Crystal  Space group  Case  Functional  Result  experiment
Nb-W-Mo compound Nb2WMo  Fm-3m, no. 225  -  r2SCAN  unit cell dimension a 6.447 angstrom; D_calc 11.54 g/cm^3; avg. NN distance r_NN 2.792 angstrom  -
InAl3N3As  R3m, no. 160  +1.5% equibiaxial strain in (0001)  r2SCAN  unit cell dimension a 3.435 angstrom; unit cell dimension c 34.27 angstrom; D_calc 4.448 g/cm^3; avg. NN distance r_NN 2.008 angstrom; minimum first-shell coordination distance d_min of Al 1.853 angstrom; largest Al–ligand distance in the first coordination shell 2.052 angstrom  -
SnPtS4  P-3m1  -  r2SCAN+D3(BJ)  unit cell dimension a 3.598 angstrom; unit cell dimension c 11.15 angstrom; D_calc 5.875 g/cm^3; avg. NN distance r_NN 2.475 angstrom; minimum first-shell coordination distance d_min of Sn 2.552 angstrom; largest Sn–ligand distance in the first coordination shell 2.552 angstrom  -
Sn3S2Se4  P3m1  -  rVV10  unit cell dimension a 3.869 angstrom; unit cell dimension c 17.95 angstrom; D_calc 5.253 g/cm^3; avg. NN distance r_NN 2.721 angstrom  -
TiSi3C4  P3m1, no. 156  -  r2SCAN  unit cell dimension a 3.126 angstrom; unit cell dimension c 10.40 angstrom; D_calc 3.398 g/cm^3; avg. NN distance r_NN 1.906 angstrom; minimum first-shell coordination distance d_min of C 1.879 angstrom; largest C–ligand distance in the first coordination shell 2.076 angstrom  -
Ca-Zr-Pt compound CaZr2Pt2  I4/mmm, no. 139  -  r2SCAN  unit cell dimension a 4.652 angstrom; unit cell dimension c 10.66 angstrom; D_calc 8.820 g/cm^3; avg. NN distance r_NN 2.831 angstrom  -
Y2SSeH2  P-3m1, no. 164  -  r2SCAN  unit cell dimension a 3.804 angstrom; unit cell dimension c 7.635 angstrom; D_calc 5.049 g/cm^3; avg. NN distance r_NN 2.432 angstrom  -
LaCoP  I41md  -0.8% biaxial strain in the (001) plane  r2SCAN  unit cell dimension a 4.043 angstrom; unit cell dimension c 13.69 angstrom; D_calc 6.793 g/cm^3; avg. NN distance r_NN 2.533 angstrom; minimum first-shell coordination distance d_min of Co 2.308 angstrom; largest Co–ligand distance in the first coordination shell 2.309 angstrom  -
BaGaAlS4 (barium gallium aluminum sulfide)  P4/nbm, no. 125  -  r2SCAN  unit cell dimension a 7.815 angstrom; unit cell dimension c 5.951 angstrom; D_calc 3.310 g/cm^3; avg. NN distance r_NN 2.413 angstrom  -
In3AlP4 (indium aluminum phosphide)  R3m, no. 160  -  PBEsol  unit cell dimension a 4.083 angstrom; unit cell dimension c 40.03 angstrom; D_calc 4.269 g/cm^3; avg. NN distance r_NN 2.472 angstrom; minimum first-shell coordination distance d_min of P 2.358 angstrom; largest P–ligand distance in the first coordination shell 2.556 angstrom  -
CsO (cesium oxide)  Cmce, no. 64  +2.25% uniaxial strain parallel to [010]  r2SCAN  unit cell dimension a 7.535 angstrom; unit-cell parameter b 7.880 angstrom; unit cell dimension c 7.147 angstrom; D_calc 4.662 g/cm^3; avg. NN distance r_NN 2.230 angstrom; average strain perpendicular to the loading direction -0.603 %  unstrained CsO (Immm): density 4.74 g/cm³ (powder, X-ray density)
Ag-Pt-Au compound Ag10PtAu  Fmmm, no. 69  -  r2SCAN  unit cell dimension a 5.728 angstrom; unit-cell parameter b 8.283 angstrom; unit cell dimension c 17.27 angstrom; D_calc 11.92 g/cm^3; avg. NN distance r_NN 2.856 angstrom; minimum first-shell coordination distance d_min of Au 2.864 angstrom  -
InAl4PAs4  R3m  +2% biaxial strain in the (0001) plane  r2SCAN  unit cell dimension a 4.122 angstrom; unit cell dimension c 49.15 angstrom; D_calc 3.811 g/cm^3; avg. NN distance r_NN 2.456 angstrom; minimum first-shell coordination distance d_min of Al 2.375 angstrom; largest Al–ligand distance in the first coordination shell 2.503 angstrom  -
Ba2NiAuAs2 (barium nickel gold arsenide)  P-6m2, no. 187  -  r2SCAN  unit cell dimension a 4.362 angstrom; unit cell dimension c 9.460 angstrom; D_calc 7.245 g/cm^3; avg. NN distance r_NN 2.806 angstrom  -
fergusonite LuNbO4  C2/c, no. 15  -1% equibiaxial strain in (001)  HSE06  unit cell dimension a 6.917 angstrom; unit-cell parameter b 10.75 angstrom; unit cell dimension c 5.035 angstrom; D_calc 7.814 g/cm^3; avg. NN distance r_NN 1.937 angstrom; minimum first-shell coordination distance d_min of O 1.839 angstrom  LuNbO4 (C2/c): a = 6.981, b = 10.827, c = 5.041 Å (single crystal, single-crystal X-ray diffraction, on the paper's own axes)
LiZnP (lithium zinc phosphide)  P6_3mc, no. 186  -  r2SCAN  unit cell dimension a 3.993 angstrom; unit cell dimension c 6.490 angstrom; D_calc 3.829 g/cm^3; avg. NN distance r_NN 2.466 angstrom  -